Simulation summary

* Co2NiSi6 (space group I4/mmm), (100) surface, 7.5 Å film: PBEsol computed band gap 0.0 eV
* MoNbN2 (space group P-6m2), C_N center (next to 3 Mo and 3 Nb), 6.25% C doping: r²SCAN density of states within about 0.4 eV of the Fermi energy 0.362 states/eV per atom
* δ-SnAu, Sb_Sn center, 1 in every 16 substituted: PBEsol (remark: doubtful: it includes the strain energy of another functional's geometry) substitutional energy 0.3 eV
* WMo2Hf3N6 (space group P-62m): r²SCAN average volume per atom 11 Å3/atom
* K2PtCl6-type TiRb2Cl6: PET-OMat-S (machine-learned potential) enthalpy of formation -2.0 eV/atom [experiment: formation enthalpy -1767 kJ/mol]
* LiNbO3-type TaLiO3: PBE computed band gap 3.8 eV [experiment: band gap 4.7 eV]
* Al2InP3 (space group Imm2), (010) facet, 5.9-Å-thick slab: PBEsol average nearest-neighbor distance ⟨d_NN⟩ 2.379 Å, film thickness t from the outermost nuclear positions 4.545 Å, minimum atomic pair distance r_min 2.345 Å
* HfTi3O8 (space group P2), neutral Li interstitial, 24-atom cell, from the pure elements: PET-OMat-S (machine-learned potential) E_f -1.0 eV
* AlBN2, (11-20) film, about 7 Å thick ({110} on the underlying cubic axes), with As for the outermost Al: LDA valence band maximum below the vacuum level 5.7 eV
* In2GeSiO7 (space group Cm), neutral O vacancy (site 4 of 5), 33-atom cell, from the pure elements: r²SCAN E_f 5.7 eV
* AlMg6B3S12 (space group Pm): PBE0 computed band gap 3.9 eV
* Al2ZnO4 spinel, v_Zn[0] center, 28-atom host supercell: r²SCAN avg. 1NN radial relaxation around the defect (+ outward, − inward) 0.098 Å, largest displacement magnitude among host-lattice atoms 0.109 Å
* antiperovskite TlY3C, Y_Tl[0] center, 40-atom host supercell: PBEsol M_tot per cell 4.003 μ_B
* IrO2 (space group P4_2/mnm), N_O center, 1 in every 16 substituted: r²SCAN substitutional energy 1.9 eV
* Al4CdZnO8 (space group F-43m), Cd_Al[0] center, 28-atom supercell, elemental reference states: PBE+D3(BJ) (remark: doubtful: it includes the strain energy of another functional's geometry) E_f 7.4 eV
* NiCoSi2 (space group Pmc2_1), (010) facet, 11.7-Å-thick slab: MACE-MPA-0 (machine-learned potential) surface formation energy 3.0 J m⁻²
* MgCr2S4 (space group Fd-3m), Pd substituting for Cr, 25% Pd: LAK M_tot per cell 8.094 μ_B, maximum local spin moment 3.009 μ_B
* W2S3Se (space group Cm), 2D sheet, 2 layers thick: r²SCAN+rVV10 (remark: doubtful) electron affinity (EA) 4.4 eV
* GaBiO3 (space group R32): PBE enthalpy of formation -1.4 eV/atom
* AlPO4 (space group P2_1): PBE average volume per atom 16 Å3/atom [experiment: AlPO4 (P3221): volume 12.88 Å³/atom (298 K, diffraction)]
* SnGeSi4O12 (space group C2): MACE-MPA-0 (machine-learned potential) incompressibility 34 GPa
* rock-salt CdS (space group Fm-3m), (001) facet, 10.8-Å-thick slab: LDA average nearest-neighbor distance ⟨d_NN⟩ 2.617 Å, film thickness t from the outermost nuclear positions 8.130 Å, minimum atomic pair distance r_min 2.586 Å
* SnGeSi4N8 (space group Pm), neutral Si vacancy (site 1 of 4), 28-atom cell: PBE avg. 1NN radial relaxation around the defect (+ outward, − inward) 0.107 Å, largest displacement magnitude among host-lattice atoms 0.325 Å
* PbBi2La (space group P4/mmm): PBEsol (remark: doubtful: the cell and its end members may not have kept one structure) ΔH_mix relative to LaPb3 (Pm-3m) and LaBi3 (Pm-3m) 2.969 meV/atom
* rutile MoO2 (space group P4_2/mnm), (001) facet, 8.0-Å-thick slab: PBEsol computed band gap 0.0 eV
* Cu3Se2 (space group P-421m), (100) surface, 12.5 Å film: rVV10 density of states within about 0.2 eV of the Fermi energy 0.679 states/eV per atom
* AlGa2P2Sb (space group P3m1), (11-20) facet, 6.1-Å-thick slab: HSE06 electron affinity (EA) 4.7 eV
* CuPt-ordered In2PAs, As_i[0] center, 28-atom host supercell: PBE+D3 (remark: doubtful: the moment doesn't fit the electron count, so bands are partly filled on this k-mesh) M_tot per cell 0.877 μ_B, maximum local spin moment 0.355 μ_B
* BaSrTi2O6 (space group R3m): SevenNet-l3i5 (machine-learned potential) average volume per atom 13 Å3/atom
* InSb: SCAN computed HOMO-LUMO energy gap ΔE_HL 0.000 eV
* TaNbC2, (10-10) film, about 8 Å thick, with P for the outermost C: PBEsol average nearest-neighbor distance ⟨d_NN⟩ 2.246 Å, thickness t measured between outermost atomic centres 8.125 Å, minimum distance d_min from a substitution site to any atom in the rest of the slab 2.539 Å
* PdTa2S6 (space group C2/m), 2D sheet, 1-layer-thick film: LDA work function φ 5.9 eV